Computed values

compound  space group  system  observed  method  remark  result
C49 ZrSi2  -  -  -  GGA-PBEsol  -  electronic density of states near the Fermi level (within about 0.2 eV) 0.244 states/eV per atom
rhombohedral Sb  R-3m  +3.6% biaxial strain in the (0001) plane  unstrained Sb (R-3m): volume = 29.96 Å³/atom (4 K, diffraction)  PBEsol+D3(BJ)  -  atomic volume 29 Å^3/atom
Ni2GeSi  Pmm2, No. 25  ε_[100] = +3%, uniaxial  -  GGA-PBEsol  -  atomic volume 12 Å^3/atom
K2ClBr  P4/mmm, No. 123  -  -  GGA-PBE  -  atomic volume 31 Å^3/atom
PdNi2  Immm, No. 71  ε_[001] = +1.5%, uniaxial  -  AM05  -  electronic density of states near the Fermi level (within about 0.2 eV) 1.766 states/eV per atom; average band velocity magnitude at EF 2.220 10⁵ m/s; spin polarization around the Fermi energy -82.46 %; maximum atom-resolved spin moment 0.751 Bohr magnetons
Ba4SrZr5O15  Cmmm, No. 65  -  -  r2SCAN+rVV10  -  calculated smallest valence-to-conduction band gap at the same k-point 3.905 eV
SnPbSTe  R3m, No. 160  under an applied pressure of 1.5 GPa  -  rev-vdW-DF2  -  atomic volume 28 Å^3/atom
HfTi3O8  C2/m, No. 12  ε_[001] = -1.6%, uniaxial  -  GFN1-xTB (tight binding)  -  atomic volume 10 Å^3/atom
Mg3ZnO4  C2/m, No. 12  shear strain of +4.5% between the [100] and [010] directions  -  rigid-ion Morse (force field)  -  strain energy 5.876 meV atom⁻¹; shear stress 4.465 GPa
HfTiN2  P4/mmm, No. 123  at the lattice parameters of HfZrN2  -  GGA-PBEsol  -  lowest optical phonon frequency at Γ (imaginary shown as negative) 177.1 cm^-1
NaFeTiO4  Pnma, No. 62  -  -  PBE+U  -  formation energy per atom -2.6 eV atom⁻¹
PdCoSe2  R-3m, No. 166  under biaxial strain of -2.4% in the (0001) plane  -  PET-OMat-S (machine-learned potential)  -  atomic volume 18 Å^3/atom
HfW2CN2  P-3m1  -  -  MACE-MPA-0 (machine-learned potential)  without LO-TO splitting  highest-frequency Γ mode without LO–TO splitting 440 cm^-1
ZrTiN2  R-3m  -  -  GGA-PBE  -  a 3.137 angstrom; c-axis lattice parameter 30.65 angstrom; ρ 6.375 g/cm³; mean nearest-neighbor separation 2.204 angstrom; shortest Zr–neighbor distance in the first coordination shell 2.266 angstrom; longest center-to-vertex distance in the Zr coordination polyhedron 2.268 angstrom
BaPbSr2Hf4O12  I4/mmm, No. 139  under biaxial strain of +1% in the (001) plane  -  PBE0@PBE  -  calculated VBM–CBM gap 5.7 eV
In2Al2As2SbP  Pm, No. 6  under biaxial strain of +2% in the (100) plane  -  PW91  -  calculated smallest valence-to-conduction band gap at the same k-point 0.262 eV
PbHgTe2  P4/mmm, No. 123  at the lattice parameters of CdHgTe2  -  MACE-MPA-0 (machine-learned potential)  -  bulk modulus 61 GPa
Sr3CrN3  P6_3/m, No. 176  under an applied pressure of 2.5 GPa  -  GGA-PBE  -  electronic density of states near the Fermi level (within about 0.4 eV) 0.286 states/eV per atom
Au7Ag3Sn2Bi3  P3m1  -  -  r²SCAN  doubtful: it includes the strain energy of another functional's geometry  formation energy per atom 0.1 eV atom⁻¹
HgMgS2  P6_3mc, No. 186  -  -  DFT-LDA  -  atomic volume 24 Å^3/atom
2H-SiC  -  under biaxial strain of +1.5% in the (0001) plane  -  GFN1-xTB (tight binding)  -  lowest optical phonon frequency at Γ (imaginary shown as negative) 230.2 cm^-1
HfZr3O8  P-4m2  -1.6% uniaxial strain along [001]  -  GGA-PBEsol  -  strain energy 3.063 meV atom⁻¹; axial stress under uniaxial loading (tensile positive) -5.306 GPa
double perovskite ScPb2SbO6  -  -  -  DFT-LDA  -  effective mass of electrons 0.30 m_e
YFeO3  Pm-3m, No. 221  -  -  GGA-PBE  -  bulk modulus 162 GPa